Simulation summary

AgCdVO₄ [P1] was studied in r2SCAN meta-GGA, where its cell volume per atom equals 14.0 Å³ per atom. In experiments on AgCdVO4 (Pnma), the volume is 13.29 Å³/atom (diffraction). Within HSE06 hybrid DFT, InGeSbO₆ [P4₂nm] is found to have a cell volume per atom of 11.1 Å³ per atom. Within r2SCAN meta-GGA, KF₃ [R3̄m] is found to have a cell volume per atom of 14.5 Å³ per atom. AgSnSb [P213] was studied in GGA-PBEsol, where its cell volume per atom equals 24.8 Å³ per atom. Within r²SCAN+rVV10, K₃VTe₂S₂ [Fmm2] is found to have a cell volume per atom of 32.7 Å³ per atom. AgSbS₂ [C2/c] was studied in r2SCAN meta-GGA, where its cell volume per atom equals 22.4 Å³ per atom. Experimentally, AgSbS2 (Cc) has a volume of 23.17 Å³/atom (diffraction). Within r2SCAN meta-GGA, TbMgNi₂ [Fm3̄m] is found to have a cell volume per atom of 16.6 Å³ per atom. Within r²SCAN+rVV10, Na₂Li₂Cu₄S₅ [I4̄m2] is found to have a cell volume per atom of 16.5 Å³ per atom.